Simulation summary

Formula & Symmetry & System & Functional & Remark & Result & expt. \\
\hline
Rb2NaGdH6 & Fm-3m, no. 225 & - & r²SCAN+rVV10 & the magnetic order is undecided & net magnetic moment 0.00 μB/atom & - \\
CsMg6Ti11Cd3ZnB30 & P31m & - & r2SCAN meta-GGA & - & mean surface energy of the equilibrium shape 0.62 J/m²; share of the equilibrium shape on its main form of face 81 %; flatness of the equilibrium shape 8.26; elongation of the equilibrium shape 1; sphericity of the equilibrium shape 0.49 & - \\
K2Ag (10-12) & P63/mmc, no. 194 & - & r²SCAN+rVV10 & - & surface energy 0.07 J/m2 & - \\
Ca11Al14O32 (110) & C2, no. 5 & - & r2SCAN meta-GGA & - & surface energy 1.34 J/m2 & - \\
Ba7Hf6Nb2O24 & R-3m, no. 166 & ion: Cu, by: interstitial, directions: 1 & HSE06 (on a learned potential's structures, which DFT didn't relax again where its forces were small, with any size correction from that potential's own relaxations, and in HSE06's lattice) & - & migration barrier for interstitial Cu along the easiest path, by HSE06 3.55 eV & - \\
NpAl3 & Pm-3m & - & r2SCAN meta-GGA & - & net magnetic moment 0.00 μB/atom & - \\
Hf3N4 & C2/m & (201) surface & r2SCAN meta-GGA & - & surface energy 1.22 J/m2 & - \\
FeAlSi & Fdd2, no. 43 & - & r2SCAN meta-GGA & - & shear modulus 81 GPa; Young's modulus 211 GPa & - \\
Hf2BeGe3Se & P4/nmm, no. 129 & - & r2SCAN meta-GGA & - & formation energy -0.65 eV/atom & - \\
Rb2Zn2ThSeS4 & C2/m & - & r2SCAN meta-GGA & - & net magnetic moment 0.00 μB/atom & - \\
HfTi2O6 & Fddd & - & r²SCAN+rVV10 & - & formation energy -3.49 eV/atom & - \\
Hf3Ta5C6N3 & P-31m, no. 162 & - & r2SCAN meta-GGA & - & formation energy -0.98 eV/atom & - \\
ZnTeO4 & I41md, no. 109 & - & r²SCAN+rVV10 & - & formation energy -1.29 eV/atom & - \\
MgNi8Zn11Ge4 & P1, no. 1 & - & r²SCAN+rVV10 & - & formation energy -0.21 eV/atom & - \\
MoSi2P4 & R3m, no. 160 & - & the study of doping limits (r²SCAN+rVV10, against HSE06's band edges) & - & p-type doping limit above the valence-band top -0.51 eV; n-type doping limit below the conduction-band bottom -0.95 eV & - \\
FeNi8Ga3 & P4/mmm, no. 123 & - & r2SCAN meta-GGA & - & net magnetic moment 0.43 μB/atom & - \\
TiTaMo4 & P4/mmm & - & r2SCAN meta-GGA & - & mean energy of a set of vacancies 3.78 eV & - \\
Sn2(CN2)3 & R-3c & (10-11) surface & r2SCAN meta-GGA & - & surface energy 0.32 J/m2 & - \\
Al5O6(AsO4) & Pmn21 & - & r2SCAN meta-GGA & - & density 3.30 g/cm³; energy above competing phases 29 meV/atom & - \\
Tb2MnSe4 & Pnma, no. 62 & - & HSE06 hybrid DFT & 4f levels left out & theoretical least direct gap 2.61 eV; theoretical band gap with spin-orbit coupling 2.52 eV & - \\
Ba7Ca8GeO16 & Pmn21, no. 31 & - & r²SCAN0 & - & volume 17.4 Å³/atom & - \\
Ca2LaMg2Si2O8(AsO4) & I41/acd, no. 142 & - & HSE06 hybrid DFT & - & theoretical band gap 5.04 eV & - \\
Sn2O2Br & I4/mmm & - & r²SCAN+rVV10 & - & volume 18.2 Å³/atom & - \\
CaGeF6 & R-3, no. 148 & - & r2SCAN meta-GGA & - & formation energy -3.30 eV/atom & - \\
Ba3Y4O9 & R3 & - & HSE06 hybrid DFT & - & theoretical least direct gap 5.12 eV & band gap 5.59 eV (powder, diffuse reflectance) \\
ZrTa8Ni18 & I4/mmm, no. 139 & - & r2SCAN meta-GGA & - & bulk modulus 224 GPa & - \\
Sr3Rh4 & Immm, no. 71 & - & DFT (PBEsol) & - & shear modulus 22 GPa; Young's modulus 58 GPa & - \\
Co4GeSi7 & Fd-3m, no. 227 & - & r²SCAN, with faces that a learned potential relaxed and DFT didn't & - & formation energy of a 5 nm particle, from slabs that a learned potential relaxed and DFT didn't -0.156 eV per atom & - \\
Ba3Lu2O6 & I4/mmm & - & r2SCAN meta-GGA & - & theoretical band gap 2.75 eV & - \\
Os3IrAlSi3 & R-3m & - & r2SCAN meta-GGA & - & density 14.15 g/cm³; energy above competing phases 80 meV/atom; cohesive energy 6.60 eV/atom; states at Fermi level 0.12 per eV per atom & - \\
InGaN2 & P-4m2 & temperature: 300 & a constant relaxation time in r²SCAN with spin-orbit coupling & - & Seebeck coefficient without doping at 300 K -245 μV/K & - \\
ZnGaAsTe & Pmn21 & - & r2SCAN meta-GGA & - & electronic permittivity by r2SCAN 9.93 & - \\